RbCdF3 in Pm-3m, -2.25% biaxial strain in the (110) plane, other dimensions held by PBE (remark: without LO-TO splitting) → top zone-centre optical mode 447 cm-1
Sc3InN4 in R-3m by PET-OMat-S (machine-learned potential) → volume 11.9 Å3/atom
Ga₂BSbAs₂ in #156 by PBEsol → average electron effective mass 0.20 m₀
NaCl-type tin(II) telluride by optB88-vdW → volume 33.0 Å3/atom; vs expt.: volume 31.11 Å³/atom (diffraction)
Sc2AlN3 in Immm by HSE06 → theoretical bandgap energy 1.56 eV
NiCo₂Fe₃ in #65 by PBEsol → net magnetization 2.06 μB/atom
MnP-type iron arsenide, pressurized to 10 GPa by PBE → net magnetization 0.00 μB/atom
Bi₂Pd₃S₂ in #166 by LAK → theoretical bandgap energy 0.00 eV
Ga₄AsP₃ in #215, -2.4% uniaxial strain parallel to [110] by GFN1-xTB (tight binding) → volume 22.5 Å3/atom
Bi₄O₃Se₃, two-dimensional crystal by PBEsol → theoretical bandgap energy 0.65 eV
Hf2Zr2C3N in R-3m, -0.8% biaxial strain in the (10-10) plane by WC → DOS near EF (about ±0.2 eV) 0.167 states/eV per atom
TaSiCSn in Pmm2, at 20 GPa by LDA → DOS near EF (about ±0.2 eV) 0.442 states/eV per atom
Al₅Zn₂ in #12 by PBE → lowest Γ-point phonon frequency excluding acoustic modes (imaginary reported as negative) 70.57 cm-1
antifluorite lithium selenide in #225 by r2SCAN → volume 17.8 Å3/atom; vs expt.: volume 18.05 Å³/atom (diffraction)
Al₃AgLi₂O₆ in #12, -2.4% (001) biaxial strain by r2SCAN → theoretical minimum direct band gap 3.648 eV
SnGeSi₂O₈ in #35 by PBE → hole eff. mass (directional harmonic avg.) 1.448 m₀